Calculated properties

Calculations on the (001) surface of Pb3SeTe2 (space group Immm) (13.4 Å film) with GGA-PBEsol yield an ionization energy of 4.6 eV.
With PW91, we obtain for a (110)-oriented zinc-blende AlP surface (space group F-43m) (13.6 Å thick film) an electron affinity of 4.7 eV.
Calculations on a neutral La vacancy in LaCuOS (space group P4/nmm) (32-atom cell) with GGA-PBEsol yield a mean outward shift of the defect site's first shell of neighbours of 0.203 Å and a largest shift of a host atom of 0.204 Å.
Calculations on a slab model of the (11-20) surface of VSe (around 7 angstroms thick, outermost selenium swapped out for sulfur) with GGA-PBE yield a density of states within about 0.4 eV of the Fermi level of 1.025 states/eV per atom, a spin polarisation near the Fermi level of 47.63 % and a largest spin moment on one atom of 1.841 μB.
With DFT-LDA, we obtain for a (110)-oriented SnS surface (space group Pnma) (5.6 Å thick film) (remark: doubtful: it includes the strain energy of another functional's geometry) a surface energy of 0.6 J/m2.
Calculations on RuMo$_{2}$N$_{3}$ (space group Cc) with GGA-PBEsol yield a density of states within about 0.4 eV of the Fermi level of 0.515 states/eV per atom.
With PET-OMat-S (machine-learned potential), we obtain for a (100)-oriented ordered Ta$_{0.5}$Nb$_{0.5}$N surface (space group Imm2) (4.4 Å thick film) a surface energy of 2.7 J/m2.
Calculations on Li$_{2}$O (space group R-3m) (ε$_{biaxial}$ = +2%, strain plane (111)) with PBEsol+D3 yield a computed widest gap near the Fermi level of 5.064 eV and a computed gap between filled and empty levels of 5.064 eV. Experimentally, unstrained Li2O (Fm-3m) has a band gap of 8.0 eV.